First-principles data

Calculations on Li₂Ga₂S₃Se (space group R3m) with rVV10 yield an atomic volume of 20.7 Å³ per atom.
Calculations on AgAl₇ (space group Cmmm) with EAM (force field) yield an atomic volume of 16.7 Å³ per atom.
With SG4, we obtain for Pt (space group Cmcm) an atomic volume of 15.1 Å³ per atom. In experiments on Pt (Fm-3m), the volume is 15.08 Å³/atom (diffraction).
With optB88-vdW, we obtain for Li₂SiSSe₂ (space group Cmc2₁) an atomic volume of 22.0 Å³ per atom.
With r2SCAN+D3(BJ), we obtain for TlIn₃H₄Te₄ (space group P1) an atomic volume of 29.1 Å³ per atom.
With DFT-PBEsol, we obtain for KSr2SbO (space group P4/mmm) an atomic volume of 26.1 Å³ per atom.
Calculations on MgCd₅Te₆ (space group R3) with OFR2 yield an atomic volume of 34.1 Å³ per atom.
Calculations on h-BN (space group P6₃/mmc) (biaxially strained by +1.2% in the (0001) plane) with rev-vdW-DF2 yield an atomic volume of 9.2 Å³ per atom. Experiment gives unstrained BN (P63/mmc) a volume of 9.04 Å³/atom (diffraction).
Calculations on ZrNb₃Ti₄Ge₄ (space group Amm2) with HISS yield an atomic volume of 16.5 Å³ per atom.
With vdW-DF-cx, we obtain for La₃AlO (space group P4/mmm) an atomic volume of 24.3 Å³ per atom.
With optB88-vdW, we obtain for Sr₂ZnN₂ (space group C2/m) an atomic volume of 19.2 Å³ per atom. In experiments on Sr2ZnN2 (I4/mmm), the volume is 19.24 Å³/atom (diffraction).
Calculations on Ti₂V₂C₃ (space group I4/mmm) with PET-OMat-S (machine-learned potential) yield an atomic volume of 10.8 Å³ per atom.